At the GW (G0W0 from PBEsol) level, InAl5P2As4 [Cm] (on the lattice of InAl5P2Sb4) shows a calculated direct gap Eg,dir of 1.192 eV.
According to TM, MoSeTe [P1, #1] (remark: doubtful: it includes the strain energy of another functional's geometry) has an enthalpy of formation of -0.46 eV atom⁻¹.
According to PET-OMat-S (machine-learned potential), MoCo2Pt [I4/mmm, #139] (at 5 GPa) has a cell volume per atom of 12.8 A^3/atom.
At the BEEF-vdW level, Ga2GeN [P63/mmc, #194] (at 9 GPa) shows a cell volume per atom of 13.5 A^3/atom.
According to LDA, rutile SnO2 [P42/mnm] has a calculated band gap Eg of 0.85 eV. Experiment gives SnO2 (P42/mnm) a band gap of 3.5 eV (rutile).
At the r²SCAN level, La3SnN2 [I4/mmm] shows a cell volume per atom of 24.6 A^3/atom.
According to DD-r²SCANH, Si [C2/m] (+1.2% biaxial strain in the (010) plane) has a calculated direct gap Eg,dir of 1.358 eV. In experiments on unstrained Si (diamond, Fd-3m), the smallest direct gap is 3.4 eV (approximate).
At the BLYP level, LaAgSeTe [R-3m] shows a conduction-band effective mass of 0.46 mₑ.
At the r²SCAN level, Sr3TiFe2O9 [P4/mmm, #123] (-0.8% uniaxial strain along [110]) shows a DOS near EF (about ±0.4 eV) of 0.108 states/eV per atom, a spin polarization near EF of 24.58 %, a max. atomic spin moment ms of 3.404 Bohr magnetons, an energy relative to the unstrained structure of 0.714 meV per atom and a uniaxial stress (+ tensile, − compressive) of -2.243 GPa.
According to LDA, Ba2NiO3F [P4/nmm] has a DOS near EF (about ±0.4 eV) of 0.538 states/eV per atom, a spin polarization near EF of -3.56 % and a max. atomic spin moment ms of 0.528 Bohr magnetons.
According to LDA, Mn4N (tetramanganese nitride) [Pm-3m, #221] (+3% biaxial strain in the (110) plane) has an energy relative to the unstrained structure of 29.99 meV per atom and a mean in-plane stress σ∥ (positive = tensile) of 15.54 GPa.
According to AM05, Au4BSi [C2/m] (remark: doubtful: it includes the strain energy of another functional's geometry) has an enthalpy of formation of 0.29 eV atom⁻¹.
At the SevenNet-l3i5 (machine-learned potential) level, Zn2NiO3 [P-3m1] shows a frequency of the lowest Γ-point optical mode (negative values denote imaginary frequencies) of 92.65 cm^-1.
At the r²SCAN level, Sn3Ge12Si [R3m, #160] (+1.6% biaxial strain in the (0001) plane, other dimensions held) shows an average nearest-neighbor distance of 2.508 Å, a minimum first-shell distance around Si of 2.412 Å and a first-shell Si bond distance (max.) of 2.588 Å.
At the PET-MAD-S 1.6 (machine-learned potential) level, Al3PBi2 [P4/mmm, #123] (remark: without LO-TO splitting) shows a highest phonon wavenumber at q = 0 (without LO–TO splitting) of 315 cm^-1.
According to PBEsol, PtPdNi2SiGe3 [Pm, #6] (-0.8% uniaxial strain along [001]) has a DOS near EF (about ±0.2 eV) of 0.314 states/eV per atom, an energy relative to the unstrained structure of 0.363 meV per atom and a uniaxial stress (+ tensile, − compressive) of -1.081 GPa.
According to PBEsol, Ti3Cu2In3 [P-62m, #189] (+1.6% biaxial strain in the (0001) plane) has a magnetization M of 0.00 μ_B/atom.
According to r²SCAN, In3GaO [Pm-3m] has a DOS near EF (about ±0.2 eV) of 0.537 states/eV per atom, an elastic stiffness constant C11 of 48.50 GPa, an elastic stiffness constant C12 of 51.47 GPa and an elastic stiffness constant C44 of -14.34 GPa.
At the r²SCAN+SOC level, Co2B (dicobalt boride) [P63/mmc, #194] (on the lattice of Pt2B) shows a magnetization M of 0.93 μ_B/atom. In experiments on Co2B (I4/mcm), the net moment is 0.54 μB/atom (at a low temperature, by magnetometry, on a single crystal).
According to PET-MAD-S 1.6 (machine-learned potential), CsCl-type indium monotelluride has an enthalpy of formation of -0.12 eV atom⁻¹. Experimentally, InTe (I4/mcm) has a formation enthalpy of -17.2 kcal/mol (298 K).
At the M11-L level, ScHI2 [R3m] (+3% shear strain between [1-100] and [0001]) (remark: doubtful) shows a conduction-band effective mass of 1.49 mₑ.
According to SG4, Ca8Ir [Fm-3m, #225] has a bulk modulus B of 19 GPa.
According to mBEEF, VW3O8 [Pmmm] (remark: doubtful: it includes the strain energy of another functional's geometry) has an enthalpy of formation of -2.08 eV atom⁻¹.
At the HSE06 level, Zn2CuGaSe4 [Pmm2, #25] (remark: doubtful: it includes the strain energy of another functional's geometry) shows an energy relative to the I-42m ordering of 42.68 meV per atom.